First-principles data

In experiments on NbYO4 (C2/c) at ambient pressure, the volume is 12.22 Å³/atom (diffraction). At the DFT-PBEsol level, NbYO4 (P-4m2) (at 10 GPa) shows a volume of 10.7 Å³/atom.
At the DFT-PBE level, ordered Ge0.5Si0.5O2 (P63) (at 9 GPa) shows a mean electron mass of 0.53 m_e.
According to DFT-PBE, Na6GeS (P-6m2) has a volume of 26.0 Å³/atom.
Measurements on FeCo (phase not stated) at ambient pressure find a band gap of 0 eV (metallic, no gap). According to DFT-PBEsol, B2 FeCo (at 15 GPa) has a calculated band gap of 0.00 eV.
At the DFT-PBEsol level, Ti2Pb3SiO9 (P4/mmm) (at 7.5 GPa) shows a mean electron mass of 0.60 m_e.
At the DFT-PBE level, HfMoCN (R3m) shows an energy of formation of -0.76 eV/atom.
At the BLYP level, NiPdPt2Si4 (Pm) (shear strain of +1.2% between the [100] and [010] directions) shows a calculated band gap of 0.00 eV.
According to DFT-PBE, PdLiO6Cl (P312) has a volume of 10.8 Å³/atom.
At the DFT-PBEsol level, NdRh3C (Pm-3m) (+0.75% biaxial strain in the (001) plane) shows a density of 10.56 g/cm³, a mean distance to the nearest neighbour of 2.258 Å, a shortest distance from Nd to its first shell of neighbours of 2.950 Å, a longest distance from Nd to its first shell of neighbours of 2.971 Å and a strain normal to the (001) plane of -0.731 %.
According to GFN1-xTB (tight binding), Ga3AlAs4 (P3m1) (at 3 GPa) has a volume of 22.4 Å³/atom.
At the PET-OMat-S (machine-learned potential) level, ordered SnSe0.25Te0.75 (P4/mmm) shows a lowest optical phonon at the zone centre (negative if imaginary) of -65.16 cm⁻¹.
At the DFT-PBE level, AlScLa2O6 (R-3) (under biaxial strain of +1.6% in the (0001) plane) shows an energy relative to the unstrained cell of 6.698 meV/atom and a mean in-plane stress, positive in tension of 5.463 GPa.